Calculated properties

graphite (C) [P6₃/mmc] (applied [112̄0]–[0001] shear of +1.2%) was studied in HSE06 hybrid DFT, where its calculated band gap equals 0.00 eV. As measured, unstrained C (graphite, P63/mmc) has a band gap of 0.0 eV (0 K).
Within HSE06+D3, HRhS₂ [Pmn2₁] (+2% equibiaxial strain in (010), other strain components zero) is found to have a calculated smallest direct gap of 1.693 eV, an energy relative to the unstrained cell of 7.770 meV/atom and a mean in-plane stress, positive in tension of 3.957 GPa.
Ti2Sn [I4/mmm] (+1.2% shear strain between [001] and [100]) was studied in WC, where its density of states within about 0.2 eV of the Fermi level equals 1.093 states/eV per atom and its mean Fermi velocity equals 1.859 10⁵ m/s.
ordered Mg₀.₂₅Zn₀.₇₅S₀.₅Se₀.₅ [Fmm2] was studied in DFT (PBEsol), where its volume equals 21.6 Å³ per atom.
Within LAK, B2 ZnMn [Pm-3m] is found to have a calculated band gap of 0.00 eV.
Sr4NiAu [P4/mmm] was studied in r2SCAN meta-GGA, where its density equals 4.784 g/cm³, its mean distance to the nearest neighbour equals 3.225 Å, its lattice constant a equals 5.296 Å, its lattice constant c equals 7.502 Å and its mean distance from the Ni site to its 8 nearest neighbours equals 3.214 Å.
Ca₃Hf₂PbO₉ (calcium hafnium lead oxide) [P3̄m1] was studied in PBEsol0 (remark: without LO-TO splitting), where its highest zone-center phonon frequency equals 885 cm⁻¹.
Within PET-OMAD-S (machine-learned potential), BaAl₂S₄ (barium aluminum sulfide) [I422] is found to have a bulk modulus of 33 GPa.
Within r2SCAN+D3(BJ), ordered CsNa₁.₅Li₀.₅Sb₀.₅As₀.₅ [Pm] is found to have a lowest optical phonon at the zone centre (negative if imaginary) of 30.53 cm⁻¹.
Within DFT (PBEsol), Ba₂FeAgO₆ (barium iron silver oxide) [Fm3̄m] (remark: not the ground state) is found to have a lowest optical phonon at the zone centre (negative if imaginary) of 80.54 cm⁻¹.
ordered In₀.₂Al₀.₈Sb₀.₂As₀.₈ [Imm2] (under biaxial strain of +1% in the (001) plane) was studied in HSE06 hybrid DFT, where its calculated smallest direct gap equals 1.632 eV.
monoclinic HfO₂ (uniaxial ε_[100] = -3.6%, ε⊥ = 0) was studied in TASK, where its calculated smallest direct gap equals 5.627 eV. As measured, unstrained HfO2 (monoclinic, P21/c) has a smallest direct gap of 5.61 eV (powder, 300 K, diffuse reflectance).